DFT results

[MACE-MPA-0 (machine-learned potential)] NbPd₂Sn [Fm3̄m, cubic]: lowest ω_opt(Γ) (< 0 if imaginary) = 102.6 1/cm
[MACE-MPA-0 (machine-learned potential)] In₄N₃P [I4̄2m, tetragonal]: mean atomic volume = 18.0 Å3/atom
[r²SCAN] beta-Ga2O3 [C2/m], at 15 GPa: distance from Ga to its farthest first-shell neighbor = 2.017 angstrom, volume strain ε_V = -7.211 %
[PET-OMAD-S (machine-learned potential)] MoPd₂Ir [Cmcm, orthorhombic]: mean atomic volume = 14.5 Å3/atom
[r²SCAN] Zn3CoN [P4/mmm], +2% uniaxial strain along [001]: magnetic moment per atom = 0.18 Bohr magnetons per atom
[r²SCAN] Na5InO4 [P2/m]: calculated band gap = 2.01 eV
[DFT-LDA] CaMg₅As₄ [P3̄m1, trigonal]: stiffness matrix element C13 = 30.74 GPa, stiffness matrix element C33 = 97.34 GPa, stiffness matrix element C44 = 34.34 GPa, Hill-averaged Poisson ratio = 0.265, speed of sound (longitudinal, polycrystalline) = 5.342 km s⁻¹, transverse acoustic velocity v_T in polycrystalline form = 3.022 km s⁻¹
[r²SCAN] MgSO₄ (magnesium sulfate) [Cmcm, orthorhombic], at p = 5 GPa: mean atomic volume = 10.3 Å3/atom [experiment: MgSO4 (Cmcm) at ambient pressure: volume = 11.03 Å³/atom (300 K, diffraction)]
[HSE] GaB₂P₃ [P3m1, trigonal]: calculated band gap = 0.79 eV
[DFT-LDA] Te₂Se [P6₃mc, hexagonal]: lowest ω_opt(Γ) (< 0 if imaginary) = 27.75 1/cm
[GGA-PBEsol] FrInO2 [I-42d], -1% uniaxial strain along [100]: lowest ω_opt(Γ) (< 0 if imaginary) = 56.88 1/cm, mean high-frequency relative permittivity = 4.208, static refractive index n(0) averaged over directions = 2.051
[HSE] ordered Ge₀.₂Si₀.₈C [P3m1, trigonal]: calculated band gap = 2.34 eV
[PET-OMat-S (machine-learned potential)] MgZn6Te7 [R3m]: lowest ω_opt(Γ) (< 0 if imaginary) = 19.41 1/cm, direction-averaged lattice contribution to the thermal conductivity at 300 K = 10.23 W m-1 K-1, basal-plane (⊥ c) lattice thermal conductivity at T = 300 K = 10.31 W m-1 K-1, lattice thermal conductivity κ_L along c at 300 K = 10.07 W m-1 K-1, average κ_L at 300 K (isotopically pure) = 10.53 W m-1 K-1
[r²SCAN] Ge₃Si₂C [P3m1, trigonal], +1% biaxial (101̄0) strain at constant perpendicular cell length: average nearest-neighbor distance ⟨d_NN⟩ = 2.171 angstrom, shortest Si nearest-neighbour distance = 1.898 angstrom, distance from Si to its farthest first-shell neighbor = 2.426 angstrom
[DFT-LDA] CsYS₂ [R3̄m, rhombohedral]: E_f = -2.04 eV per atom
[rev-vdW-DF2] HfTeH2 [R-3m]: E_f = -0.61 eV per atom